{"compound": "TiCuRhGa", "space_group": "No. 216", "method": "PET-OMAD-S (machine-learned potential)", "Hill shear modulus [GPa]": 30.66, "polycrystalline Young's modulus (Hill) [GPa]": 86.70, "C11 [GPa]": 242.7, "C12 [GPa]": 95.92, "C13 [GPa]": 163.6, "C33 [GPa]": 176.3}
{"compound": "SbP3O4F4", "space_group": "P1", "system": "on the lattice of SbAs3O4F4", "method": "r2SCAN+D3(BJ)", "lowest zone-center optical phonon frequency (negative if imaginary) [cm⁻¹]": 43.88}
{"compound": "WC-type MoC", "system": "under biaxial strain of +3% in the (10-10) plane", "method": "PBEsol", "atomic volume [Å3/atom]": 10.6}
{"compound": "Bi2S2Te", "space_group": "I4/mmm", "method": "HISS", "lowest zone-center optical phonon frequency (negative if imaginary) [cm⁻¹]": -67.13}
{"compound": "AgBSiO4", "space_group": "No. 82", "method": "r2SCAN", "remark": "doubtful", "harmonic mean of the directional hole effective masses [m_e]": 3.599}
{"compound": "CsRb4I2Cl3", "space_group": "No. 71", "method": "TASK", "me* [m_e]": 0.56}
{"compound": "Cr2Ta2C3", "space_group": "C2/m", "system": "+2% biaxial strain in the (010) plane", "method": "PBEsol", "computed VBM–CBM gap [eV]": 0.00}
{"compound": "Cs2BaZn2Se4", "space_group": "No. 12", "method": "mBEEF", "atomic volume [Å3/atom]": 34.5}
{"compound": "Sr2CdO3", "space_group": "Immm", "method": "r2SCAN+D3(BJ)", "computed VBM–CBM gap [eV]": 2.48}
{"compound": "La2CaAl", "space_group": "No. 99", "method": "HSE06", "lowest zone-center optical phonon frequency (negative if imaginary) [cm⁻¹]": 64.93}
{"compound": "high-pressure clinoenstatite (MgSiO3)", "space_group": "No. 15", "system": "under biaxial strain of -2.25% in the (001) plane", "method": "PBEsol", "strain-induced change in total energy [meV/atom]": 7.846, "mean biaxial stress (tension positive) [GPa]": -5.806}
{"compound": "Mg3MoP4", "space_group": "Pmn21", "system": "-1% uniaxial strain along [100]", "method": "PET-OMAD-S (machine-learned potential)", "strain-induced change in total energy [meV/atom]": 0.186, "uniaxial stress σ (positive in tension) [GPa]": -0.240}
{"compound": "HfSe", "space_group": "No. 194", "system": "at the lattice parameters of TiSe", "method": "HSE06", "average DOS within approximately ±0.2 eV of the Fermi level [states/eV per atom]": 0.261, "⟨vF⟩ [10⁵ m/s]": 4.982}
{"compound": "Al7N2P5", "space_group": "R3m", "method": "LDA", "remark": "doubtful: the gap is so narrow that the bands may be inverted", "harmonic mean of the directional hole effective masses [m_e]": 0.390}
{"compound": "KRbMg3GeP4", "space_group": "No. 3", "method": "PET-MAD-S 1.6+D3(BJ) (machine-learned potential)", "atomic volume [Å3/atom]": 24.5}
{"compound": "Ag2FeInO4", "space_group": "No. 12", "method": "MACE-MPA-0 (machine-learned potential)", "bulk elastic modulus [GPa]": 115}
{"compound": "BaSi2", "space_group": "No. 212", "system": "uniaxial strain ∥ [001]: +1.5%", "method": "HSE06", "remark": "without LO-TO splitting", "highest-frequency Γ mode without LO–TO splitting [cm⁻¹]": 365, "observed": "BaSi2 (orthorhombic, Pnma): highest zone-centre phonon 486 cm⁻¹ (film, Raman microscopy)"}
{"compound": "AuGaS2", "space_group": "No. 121", "method": "PBEsol", "orientationally averaged electronic relative permittivity εr,∞": 7.000, "orientationally averaged refractive index in the long-wavelength limit": 2.646, "linear birefringence (e-ray index minus o-ray index)": -0.111}
{"compound": "D022 VAl3", "system": "under biaxial strain of +0.5% in the (110) plane", "method": "r2SCAN", "ε⊥ (normal to the (110) plane) [%]": -0.116}
{"compound": "CdZnTe2", "space_group": "No. 160", "system": "shear strain of +2.25% between the [1-100] and [0001] directions", "method": "MS1", "computed VBM–CBM gap [eV]": 0.92}
{"compound": "AuGeTe4", "space_group": "No. 12", "system": "under biaxial strain of +2.4% in the (010) plane", "method": "rev-vdW-DF2", "remark": "doubtful", "strain-induced change in total energy [meV/atom]": 6.837}
{"compound": "CaAl2O4", "space_group": "No. 11", "method": "HSE06", "unit-cell edge length a [Å]": 5.548, "b [Å]": 3.767, "c-axis lattice parameter [Å]": 7.044, "ρ [g/cm^3]": 3.637, "mean distance to the closest neighbouring atom [Å]": 1.944, "cell angle beta (conventional cell) [deg]": 101.4, "observed": "a = 5.556, b = 3.763, c = 7.056 Å (on the paper's own axes); CaAl2O4 (orthorhombic): density 2.98 g/cm³ (single crystal)"}
{"compound": "GaAsS4", "space_group": "No. 82", "system": "at the lattice parameters of InAsS4", "method": "r2SCAN+D4", "computed lowest direct band-gap energy E_dir [eV]": 2.454}
{"compound": "CaZn2Ga2N4", "space_group": "No. 8", "method": "PET-OMat-S (machine-learned potential)", "bulk elastic modulus [GPa]": 119}
{"compound": "VCo3S4", "space_group": "No. 215", "method": "LDA", "bulk elastic modulus [GPa]": 79}
{"compound": "α-Ti", "space_group": "No. 194", "system": "+2% axial strain along [0001] at fixed cross-section", "method": "r2SCAN", "phonon-limited in-plane resistivity ρab at 300 K [μΩ cm]": 46.48, "phonon-induced electrical resistivity in the c direction at 300 K [μΩ cm]": 44.72, "electron-phonon coupling constant λ": 0.510, "electronic mean free path at T = 300 K [nm]": 2.994, "observed": "unstrained Ti (P63/mmc): electron–phonon coupling constant 0.38 (by McMillan's formula, from Tc and Debye temperature, mu* = 0.13); unstrained Ti (hexagonal, P63/mmc): resistivity 45.4 μΩ cm (single crystal, in the basal plane, 298 K), resistivity 48 μΩ cm (single crystal, along c, 298 K)"}
{"compound": "gamma-H4NBr", "space_group": "P4/nmm", "method": "HSE06+D3", "atomic volume [Å3/atom]": 11.2, "observed": "volume 11.70 Å³/atom (diffraction)"}
{"compound": "LaAg2GaS4", "space_group": "No. 82", "method": "MACE-MPA-0 (machine-learned potential)", "C44 [GPa]": 6.48, "isotropic Poisson ratio (VRH)": 0.433, "longitudinal acoustic velocity (polycrystalline average) [km s⁻¹]": 3.487, "S-wave velocity of the polycrystalline material [km s⁻¹]": 1.202, "Debye temperature from elastic constants [K]": 138.0}
{"compound": "LiCa4P3N6", "space_group": "No. 229", "method": "SevenNet-0 (machine-learned potential)", "atomic volume [Å3/atom]": 14.0}
{"compound": "V3Ru", "space_group": "No. 71", "method": "HSE06", "formation energy [eV per atom]": -0.43}
{"compound": "2H-AgAlO2", "system": "under biaxial strain of -0.75% in the (11-20) plane", "method": "GAM", "remark": "without LO-TO splitting", "highest-frequency Γ mode without LO–TO splitting [cm⁻¹]": 743, "observed": "unstrained AgAlO2 (3-layer polytype, R-3m): highest zone-centre phonon 711 cm⁻¹ (powder, Raman)"}
{"compound": "SrZn5", "space_group": "No. 191", "method": "r2SCAN+SOC", "atomic volume [Å3/atom]": 18.2, "observed": "SrZn5 (Pnma): volume 19.59 Å³/atom (diffraction)"}